Calculated properties

## YB6 (space group Pm-3m), at 5 GPa
PBEsol results
remark: doubtful
intrinsic resistivity at 300 K: 47.4 μΩ cm
experiment: YB6 (cubic, Pm-3m) at ambient pressure: resistivity = 40 μΩ cm

## beta-Sn
PBEsol results
intrinsic resistivity at 300 K: 9.8 μΩ cm
experiment: resistivity = 11.5 μΩ cm (polycrystal, 273 K, handbook value)

## RuAl2 (space group P4/mmm)
PBEsol results
intrinsic resistivity at 300 K: 7.7 μΩ cm

## LaPt2B2C (space group I4/mmm)
PBEsol results
intrinsic resistivity at 300 K: 27.1 μΩ cm

## AuAl2 (space group Fm-3m), in the AuIn2 lattice
PBEsol results
intrinsic resistivity at 300 K: 16.1 μΩ cm
experiment: unstrained AuAl2 (face-centred cubic, Fm-3m): resistivity = 7.9 μΩ cm

## RuW2MoC4 (space group Pmm2), in the TaW2MoC4 lattice
PBEsol results
intrinsic resistivity at 300 K: 29.9 μΩ cm

## osbornite (TiN), under uniaxial strain of +2.4% in the [111] direction, other dimensions fixed
PBEsol results
intrinsic resistivity at 300 K: 16.2 μΩ cm
experiment: unstrained TiN (fcc, Fm-3m): resistivity = 21.7 μΩ cm (293 K)

## delta-HfN, under 5 GPa
PBEsol results
intrinsic resistivity at 300 K: 10.4 μΩ cm
experiment: HfN (fcc, Fm-3m) at ambient pressure: resistivity = 33 μΩ cm

## B2 TaW
r2SCAN results
intrinsic resistivity at 300 K: 6.8 μΩ cm

## TiTa3Al2C2 (space group P3m1)
PBEsol results
intrinsic resistivity at 300 K: 20.5 μΩ cm

## TaNbMo (space group I4mm), in the TaWMo lattice
r2SCAN results
intrinsic resistivity at 300 K: 9.3 μΩ cm

## ZrTa2C3 (space group P-3m1)
r2SCAN results
intrinsic resistivity at 300 K: 20.7 μΩ cm

## face-centered cubic Ti
r2SCAN results
intrinsic resistivity at 300 K: 39.7 μΩ cm
experiment: Ti (hexagonal): resistivity = 42 μΩ cm (ideal (bulk) value)

## PtCuAl (space group P3m1)
PBEsol results
intrinsic resistivity at 300 K: 8.7 μΩ cm

## IrCu (space group P4/mmm)
r2SCAN results
intrinsic resistivity at 300 K: 16.1 μΩ cm

## AuGa2 (space group Fm-3m)
r2SCAN results
intrinsic resistivity at 300 K: 10.2 μΩ cm
experiment: resistivity = 13 μΩ cm (295 K, quoted from Jan et al.)

## Al (space group Fm-3m), under biaxial strain of +1% in the (110) plane, other dimensions fixed
PBEsol results
intrinsic resistivity at 300 K: 2.5 μΩ cm
experiment: unstrained Al (Fm-3m): resistivity = 2.65 μΩ cm (bulk metal)

## WHfC2 (space group P-6m2)
r2SCAN results
intrinsic resistivity at 300 K: 69.2 μΩ cm

## TiW3 (space group P4/mmm)
PBEsol results
intrinsic resistivity at 300 K: 6.2 μΩ cm

## LaAl2Ge2 (space group P-3m1)
PBEsol results
intrinsic resistivity at 300 K: 21.7 μΩ cm

## β-brass (CuZn) (space group Pm-3m)
r2SCAN results
intrinsic resistivity at 300 K: 4.0 μΩ cm
experiment: resistivity = 5 μΩ cm

## C54 TiSi2 (space group Fddd), +1.5% uniaxial strain along [010], other dimensions held
PBEsol results
intrinsic resistivity at 300 K: 11.7 μΩ cm
experiment: unstrained TiSi2 (C54, Fddd): resistivity = 15 μΩ cm (approximate)

## B1 ZrN
r2SCAN results
intrinsic resistivity at 300 K: 14.7 μΩ cm
experiment: resistivity = 13.6 μΩ cm (NaCl type, 298 K)

## HfMoN2 (space group P-6m2)
r2SCAN results
remark: doubtful
intrinsic resistivity at 300 K: 129.2 μΩ cm